Simulation summary

1. ordered CdS₀.₅Se₀.₅ (P3m1, #156): MACE-MPA-0 (machine-learned potential) elastic tensor component C44 11.96 GPa, Poisson's ratio from the Hill-averaged bulk and shear moduli 0.358, longitudinal acoustic velocity (polycrystalline average) 3.561 km s⁻¹, aggregate shear-wave velocity VS 1.675 km s⁻¹, θD from elastic constants 184.3 K
2. AlTaCo6 (P4/mmm): EAM (force field) elastic tensor component C44 80.54 GPa, Poisson's ratio from the Hill-averaged bulk and shear moduli 0.344, longitudinal acoustic velocity (polycrystalline average) 5.119 km s⁻¹, aggregate shear-wave velocity VS 2.498 km s⁻¹, θD from elastic constants 360.9 K
3. ZnGeN2 (R3m): PET-MAD-S 1.6 (machine-learned potential) elastic tensor component C44 78.35 GPa
4. Pb2AsVO6 (P4/mmm): PET-OMat-S (machine-learned potential) elastic tensor component C44 77.97 GPa
5. Lu₂InGaSe₆ (P6̄m2, #187): MACE-MPA-0+D3(BJ) (machine-learned potential) elastic tensor component C44 23.65 GPa, Poisson's ratio from the Hill-averaged bulk and shear moduli 0.404, longitudinal acoustic velocity (polycrystalline average) 3.492 km s⁻¹, aggregate shear-wave velocity VS 1.402 km s⁻¹, θD from elastic constants 159.1 K
6. Mg₃O₂Se (P3̄m1, #164): PBE elastic tensor component C44 62.21 GPa, Poisson's ratio from the Hill-averaged bulk and shear moduli 0.302, longitudinal acoustic velocity (polycrystalline average) 6.471 km s⁻¹, aggregate shear-wave velocity VS 3.445 km s⁻¹, θD from elastic constants 486.7 K
7. Sr₂NiOsO₆ (P4/mmm, #123): PET-OMat-S (machine-learned potential) elastic tensor component C44 64.55 GPa
8. Pd3Ir3GeSi2 (P-6): MACE-MPA-0 (machine-learned potential) elastic tensor component C44 86.51 GPa, Poisson's ratio from the Hill-averaged bulk and shear moduli 0.357, longitudinal acoustic velocity (polycrystalline average) 4.848 km s⁻¹, aggregate shear-wave velocity VS 2.286 km s⁻¹, θD from elastic constants 314.1 K
9. Na₂Cd₃S₄ (P4̄3m, #215): PBEsol elastic tensor component C44 14.06 GPa
10. rock-salt NiO: optB88-vdW (remark: doubtful) elastic tensor component C44 44.63 GPa, Poisson's ratio from the Hill-averaged bulk and shear moduli 0.385, longitudinal acoustic velocity (polycrystalline average) 6.436 km s⁻¹, aggregate shear-wave velocity VS 2.784 km s⁻¹, θD from elastic constants 450.3 K [observed: C44 105 GPa (298 K, ultrasonic), Poisson's ratio 0.28 (single crystal, 298 K), longitudinal speed of sound 6.6 km/s (293 K), transverse speed of sound 3.68 km/s (293 K), Debye temperature 595 K (single crystal, calorimetric, low-temperature specific heat)]
11. Sn₂CdZnO₄ (P4/mmm, #123): SevenNet-l3i5 (machine-learned potential) elastic tensor component C44 25.82 GPa, Poisson's ratio from the Hill-averaged bulk and shear moduli 0.396, longitudinal acoustic velocity (polycrystalline average) 4.927 km s⁻¹, aggregate shear-wave velocity VS 2.044 km s⁻¹, θD from elastic constants 283.2 K
12. Ti2SSe3 (P3m1): PBE+D3(BJ) elastic tensor component C44 5.26 GPa, Poisson's ratio from the Hill-averaged bulk and shear moduli 0.325
13. Nb₆PtPd (P4/mmm, #123): PET-OMat-S (machine-learned potential) elastic tensor component C44 48.41 GPa
14. HgPbSe₂ (P4/mmm, #123): PET-MAD-S 1.6 (machine-learned potential) elastic tensor component C44 18.12 GPa, Poisson's ratio from the Hill-averaged bulk and shear moduli 0.302, longitudinal acoustic velocity (polycrystalline average) 3.102 km s⁻¹, aggregate shear-wave velocity VS 1.651 km s⁻¹, θD from elastic constants 183.6 K
15. PbHgTe₂ (P4/mmm, #123): r²SCAN+rVV10 elastic tensor component C44 10.02 GPa, Poisson's ratio from the Hill-averaged bulk and shear moduli 0.336, longitudinal acoustic velocity (polycrystalline average) 2.825 km s⁻¹, aggregate shear-wave velocity VS 1.403 km s⁻¹, θD from elastic constants 149.0 K
16. NbSiAs (P4/nmm): PET-OMat-S (machine-learned potential) elastic tensor component C44 83.94 GPa, Poisson's ratio from the Hill-averaged bulk and shear moduli 0.244, longitudinal acoustic velocity (polycrystalline average) 6.510 km s⁻¹, aggregate shear-wave velocity VS 3.789 km s⁻¹, θD from elastic constants 492.3 K
17. LiGaTe₂ (R3m, #160), at the lattice parameters of LiInTe₂: PET-OMat-S (machine-learned potential) elastic tensor component C44 8.03 GPa, Poisson's ratio from the Hill-averaged bulk and shear moduli 0.211, longitudinal acoustic velocity (polycrystalline average) 2.441 km s⁻¹, aggregate shear-wave velocity VS 1.478 km s⁻¹, θD from elastic constants 150.1 K
18. VReIr₆ (P6̄m2, #187): PET-OMat-S (machine-learned potential) elastic tensor component C44 170.5 GPa
19. GaInNAs (P3m1, #156): PET-MAD-S 1.6 (machine-learned potential) elastic tensor component C44 34.15 GPa
20. SrZrAs₂ (R3̄m, #166): PET-MAD-S 1.6 (machine-learned potential) elastic tensor component C44 60.30 GPa, Poisson's ratio from the Hill-averaged bulk and shear moduli 0.206, longitudinal acoustic velocity (polycrystalline average) 4.985 km s⁻¹, aggregate shear-wave velocity VS 3.034 km s⁻¹, θD from elastic constants 341.2 K
21. Li₂VNbO₆ (R3̄, #148): SevenNet-l3i5 (machine-learned potential) elastic tensor component C44 89.32 GPa, Poisson's ratio from the Hill-averaged bulk and shear moduli 0.262, longitudinal acoustic velocity (polycrystalline average) 7.697 km s⁻¹, aggregate shear-wave velocity VS 4.372 km s⁻¹, θD from elastic constants 664.6 K
22. HfTiVN₃ (P3m1, #156): PET-MAD-S 1.6 (machine-learned potential) elastic tensor component C44 178.3 GPa, Poisson's ratio from the Hill-averaged bulk and shear moduli 0.253, longitudinal acoustic velocity (polycrystalline average) 7.017 km s⁻¹, aggregate shear-wave velocity VS 4.036 km s⁻¹, θD from elastic constants 619.5 K
23. Sn₂TiZrO₆ (P4/mmm, #123): SevenNet-l3i5 (machine-learned potential) elastic tensor component C44 58.72 GPa, Poisson's ratio from the Hill-averaged bulk and shear moduli 0.306, longitudinal acoustic velocity (polycrystalline average) 6.684 km s⁻¹, aggregate shear-wave velocity VS 3.536 km s⁻¹, θD from elastic constants 493.7 K
24. ordered Sn₀.₃₇₅Si₀.₆₂₅ (P4̄3m, #215): LDA elastic tensor component C44 54.34 GPa, Poisson's ratio from the Hill-averaged bulk and shear moduli 0.243, estimated Vickers hardness (empirical correlation) 6.635 GPa, longitudinal acoustic velocity (polycrystalline average) 5.572 km s⁻¹, aggregate shear-wave velocity VS 3.246 km s⁻¹, θD from elastic constants 368.0 K
25. ordered KCl₀.₇₅Br₀.₂₅ (R3̄m, #166): PET-MAD-S 1.6 (machine-learned potential) elastic tensor component C44 15.29 GPa
26. Hf₂VN₃ (P3̄m1, #164): PET-MAD-S 1.6 (machine-learned potential) elastic tensor component C44 181.8 GPa, Poisson's ratio from the Hill-averaged bulk and shear moduli 0.261, longitudinal acoustic velocity (polycrystalline average) 6.116 km s⁻¹, aggregate shear-wave velocity VS 3.479 km s⁻¹, θD from elastic constants 522.9 K
27. LiIn (Pm-3m), on the lattice of LiPb: PBE elastic tensor component C44 22.44 GPa, Poisson's ratio from the Hill-averaged bulk and shear moduli 0.238
28. InGaAlAs₃ (P3m1, #156): GFN1-xTB (tight binding) elastic tensor component C44 12.70 GPa, Poisson's ratio from the Hill-averaged bulk and shear moduli 0.367, estimated Vickers hardness (empirical correlation) 2.671 GPa, longitudinal acoustic velocity (polycrystalline average) 4.072 km s⁻¹, aggregate shear-wave velocity VS 1.869 km s⁻¹, θD from elastic constants 217.9 K
29. NaAsSe₂ (R3̄m, #166): PET-OMat-S (machine-learned potential) elastic tensor component C44 21.47 GPa, Poisson's ratio from the Hill-averaged bulk and shear moduli 0.252, longitudinal acoustic velocity (polycrystalline average) 3.979 km s⁻¹, aggregate shear-wave velocity VS 2.292 km s⁻¹, θD from elastic constants 263.8 K
30. Nb₆PtAl (P4̄m2, #115): PET-OMat-S (machine-learned potential) elastic tensor component C44 52.39 GPa
31. ordered AlP₀.₅As₀.₅ (R3m, #160), at the lattice parameters of Ga₂PAs: GFN1-xTB (tight binding) elastic tensor component C44 25.81 GPa, Poisson's ratio from the Hill-averaged bulk and shear moduli 0.237, longitudinal acoustic velocity (polycrystalline average) 5.447 km s⁻¹, aggregate shear-wave velocity VS 3.199 km s⁻¹, θD from elastic constants 370.2 K
32. Ru2Co3Si10 (I4/mmm): PET-OMat-S (machine-learned potential) elastic tensor component C44 81.27 GPa, Poisson's ratio from the Hill-averaged bulk and shear moduli 0.344, longitudinal acoustic velocity (polycrystalline average) 6.763 km s⁻¹, aggregate shear-wave velocity VS 3.301 km s⁻¹, θD from elastic constants 460.4 K